Calculated properties

Calculations on orthorhombic FeMn₂O₅ [Cmcm, no. 63] with r2SCAN+U yield a volume of 11.0 Å³/atom. Calculations on orthorhombic PdAg₂O₂ [Immm, no. 71] with r2SCAN meta-GGA yield a volume of 13.6 Å³/atom. As measured, it has a volume of 13.56 Å³/atom (diffraction). Calculations on Er2Mn2C3 [C2/m] with r2SCAN meta-GGA yield a volume of 13.0 Å³/atom. Calculations on chalcopyrite SnMgAs₂ with HSE06+D3 yield a volume of 26.4 Å³/atom. Calculations on cubic La₂CaSe₄ [Fd3̄m, no. 227] with r2SCAN+rVV10 yield a volume of 34.0 Å³/atom. With r2SCAN meta-GGA, we obtain for Sr3CdO4 [Pm-3m] a volume of 16.1 Å³/atom. Calculations on orthorhombic CuTbPbSe₃ [Pnma, no. 62] with r2SCAN meta-GGA yield a volume of 24.4 Å³/atom. Calculations on rhombohedral ZnCaTeS [R3m, no. 160] with r2SCAN+rVV10 yield a volume of 29.8 Å³/atom. Calculations on tetragonal GaFeTa₄ [P4/mmm, no. 123] with r2SCAN meta-GGA yield a volume of 16.4 Å³/atom. With r2SCAN meta-GGA, we obtain for monoclinic Al₂Cu₂SeS₃ [C2, no. 5] a volume of 19.1 Å³/atom. Calculations on orthorhombic Mn₂Mg₃O₇ [Cmc2₁, no. 36] with r2SCAN+U yield a volume of 9.4 Å³/atom. Calculations on orthorhombic GaSc₄O [Cmcm, no. 63] with r2SCAN meta-GGA yield a volume of 17.6 Å³/atom.